Simulation summary

DFT (PBE) run on HfSn2S5Se, sheet, +1.2% biaxial strain in its plane finished: ionization potential = 6.20 eV
DFT (LDA) run on hexagonal CuCd4As3 (P-6m2) finished: computed bandgap energy = 0.00 eV
DFT (PBE) run on orthorhombic Hf2TiNbN4 (Pmn2_1), +2% biaxial strain parallel to (001) finished: longest Ti–neighbour distance in the first coordination sphere = 2.281 Å, (001) out-of-plane strain = -1.057 %
PBE+D3(BJ) run on monoclinic SnPtS4 (C2/m), at 3 GPa finished: ρ_calc = 6.499 g/cm³, nearest-neighbor distance averaged over all atoms = 2.350 Å, mean Sn-site bond distance (CN = 6) = 2.664 Å
DFT (PBE) run on Ni3Cu3Sn2 (Pm), -2% uniaxial strain along [100] finished: density of electronic states g(E) within roughly 0.2 eV on either side of the Fermi level = 0.488 states/eV per atom, strain energy = 1.389 meV/atom, stress along the uniaxial loading direction (positive for tension) = -1.665 GPa
DFT (PBEsol) run on Li2InPb (P63/mmc) (remark: doubtful: differences from other cells or methods may come from unequal k-meshes, smearings or other settings) finished: lowest zone-centre optic mode frequency (negative when imaginary) = -51.34 cm^-1
GW (G0W0 from PBE) run on TeO3 (R-3c), -3% biaxial strain in the (0001) plane finished: computed bandgap energy = 2.82 eV [experiment: unstrained TeO3 (R-3c): band gap = 3.1 eV (reanalysis of a published diffuse reflectance spectrum)]
DFT (PBEsol) run on rhombohedral Cd3ZnS3Se (R3m) finished: average electron effective mass = 0.11 mₑ
DFT (PBEsol) run on hexagonal zirconium(III) nitride (P6_3/mmc) (remark: doubtful) finished: nearest-neighbor distance averaged over all atoms = 2.158 Å, mean Zr-site bond distance (CN = 4) = 2.187 Å
DFT (PBEsol) run on TaW2O8 (Amm2), +1.6% uniaxial strain along [010] finished: unit-cell edge length a = 3.803 Å, lattice parameter b = 6.652 Å, cell length c = 10.20 Å, ρ_calc = 8.704 g/cm³, nearest-neighbor distance averaged over all atoms = 1.912 Å, longest O–neighbour distance in the first coordination sphere = 2.123 Å
GFN1-xTB (tight binding) run on tetragonal GeSi4C5 (I-4) finished: computed bandgap energy = 2.08 eV
HSE06@PBE run on GeSi2N4 (Pm), +3% biaxial strain in the (001) plane finished: computed bandgap energy = 4.41 eV